Cu3V (space group P6_3/mmc) was studied in DFT-HSE06 (remark: not the ground state), where its bulk elastic modulus equals 114 GPa.
ZrSn3S5Te3 (space group P3m1) (at 1 GPa) was studied in r²SCAN+D3(BJ), where its density of states within about 0.4 eV of the Fermi energy equals 0.216 states/eV per atom.
IFCl2 (space group P-1) was studied in vdW-DF-C09, where its average electron effective mass equals 0.63 m_0.
In3S4 (space group Fd-3m) was studied in PET-MAD-S 1.6 (machine-learned potential), where its cell volume per atom equals 24.1 Å3/atom. Experiment gives it a volume of 22.02 Å³/atom (diffraction).
Within r²SCAN+D3(BJ), SbO2IF8 (space group P2_1/c) (8 GPa) (remark: without LO-TO splitting) is found to have a highest-frequency Γ mode without LO–TO splitting of 880 cm⁻¹.
Hf5ZrAlAs2 (space group Amm2) was studied in PET-MAD-S 1.6 (machine-learned potential), where its formation energy per atom equals -0.67 eV per atom.
Within GFN1-xTB (tight binding), germanium-III (+3% equibiaxial strain in (100)) is found to have a cell volume per atom of 23.4 Å3/atom. As measured, unstrained Ge (P43212) has a volume of 20.45 Å³/atom (diffraction).
Within DFT-r2SCAN, CdPb3Se2Te2 (space group R-3m) is found to have an a-axis length of 4.405 Å, a unit cell dimension c of 43.20 Å, a ρ_calc of 7.872 g/cm^3, a mean NN distance of 3.084 Å, a smallest first-neighbour distance of lead of 3.098 Å and a longest Pb bond length in the first coordination shell of 3.225 Å.
LiRuO3 (space group R3c) was studied in DFT-r2SCAN, where its cell volume per atom equals 9.5 Å3/atom.
TiAl3-type InPd3 (sheared by +3.6% between the [100] and [001] axes) was studied in PBEsol+DMFT, where its largest long-lived d-shell local moment in the paramagnetic state equals 0.016 μB, its largest instantaneous d-electron local moment equals 0.683 μB and its mass enhancement m*/m equals 1.042.
Within DFT-HSE06, Zn4FeSc2Ge2 (space group I4/mmm) (AFM, alternating (001) planes) (remark: doubtful: it includes the strain energy of another functional's geometry) is found to have a ΔE relative to the FM-initialized calculation of -2.54 meV per Fe atom.
Within rev-vdW-DF2, trigonal elemental selenium (space group P3_121) (sheared by +3% between the [11-20] and [0001] axes) (remark: doubtful: it relaxed to a cell whose proportions differ from the given one's by over 8%) is found to have a calculated minimum direct band gap of 0.459 eV. As measured, unstrained Se (P3221) has a smallest direct gap of 1.95 eV (at an unstated temperature).
Within PET-OMat-S (machine-learned potential), NiIrMo2Si2 (space group F-43m) is found to have a bulk elastic modulus of 193 GPa.
C12H28NiP2Se4 (space group P21/c) was studied in r²SCAN+rVV10, where its a-axis length equals 9.223 Å, its b equals 10.70 Å, its unit cell dimension c equals 12.68 Å, its ρ_calc equals 2.052 g/cm^3, its mean NN distance equals 1.243 Å and its angle between the a and c axes of the conventional cell equals 128.0 degrees. When it is measured, a = 9.287 Å (single crystal, 100 K, single-crystal X-ray diffraction, on the paper's own axes).
Within DFT-PBEsol, Sn4Au2La3 (space group C2/m) is found to have a cell volume per atom of 26.9 Å3/atom.
Within MACE-MPA-0 (machine-learned potential), Al5Co2Ti (space group P2/m) is found to have a formation energy per atom of -0.24 eV per atom.
Hf3C2N (space group P-3m1) was studied in DFT-PBEsol, where its bulk elastic modulus equals 259 GPa.
CSe2 (carbon diselenide) (space group P4_2/mnm) was studied in DFT (LDA), where its calculated band-gap energy equals 2.08 eV.
Within DFT-HSE06, CoMoWTi (space group Imm2) (cell parameters taken from TiNbMoCo) is found to have a calculated band-gap energy of 0.00 eV.
Within DFT-r2SCAN, Rh2LaSi2 (space group I4/mmm) is found to have a formation energy per atom of -1.13 eV per atom.
SnMn3 (space group P6_3/mmc) (sheared by +2.4% between the [0001] and [1-100] axes) was studied in PET-OMat-S (machine-learned potential), where its energy relative to the unstrained structure equals 1.850 meV atom⁻¹ and its shear stress σ_s equals 1.881 GPa.
Within DFT-PBEsol, Rb2CaMgAs2 (space group P-4m2) is found to have a cell volume per atom of 30.9 Å3/atom.
Within DFT-HSE06, CrPtF6 (space group P-1) is found to have a formation energy per atom of -2.12 eV per atom.
ZnCu3Ni4 (space group I4/mmm) (-0.8% equibiaxial strain in (100)) was studied in MACE-MPA-0 (machine-learned potential), where its cell volume per atom equals 11.5 Å3/atom.
Within HSE06+BSE, SbNO (space group I212121) is found to have a spectral position of the lowest-energy bright exciton of 2.240 eV.
Within PET-MAD-S 1.6+D3(BJ) (machine-learned potential), Mg3Cd2S3Se2 (space group Imm2) (+1.6% equibiaxial strain in (010)) is found to have an energy relative to the unstrained structure of 3.553 meV atom⁻¹ and an average in-plane stress (tensile positive) of 1.437 GPa.
W5Mo3 (space group Im-3m) was studied in DFT-HSE06, where its calculated band-gap energy equals 0.00 eV.
Within Stillinger-Weber (force field), 4H-zinc monosulfide (space group P6_3mc) is found to have a cell volume per atom of 19.7 Å3/atom. Experiment gives it a volume of 19.81 Å³/atom (4-layer polytype, diffraction).
Within HISS, TaMo2B2 (space group P4/mbm) (+1.6% biaxial strain in the (001) plane) is found to have a calculated band-gap energy of 0.00 eV.
PoAsBr (space group P3m1) was studied in PET-MAD-S 1.6+D3(BJ) (machine-learned potential), where its elastic constant C44 equals 21.23 GPa and its Voigt-Reuss-Hill Poisson ratio ν_VRH equals 0.281.
FeBaS2O8 (space group P-3m1) was studied in DFT-r2SCAN, where its largest single-site spin moment (m_max) equals 3.595 μB.
AlGa2B2As5 (space group R3m) (R3m ordering, 20% unlike pairs) was studied in DFT-HSE06, where its cell volume per atom equals 19.0 Å3/atom.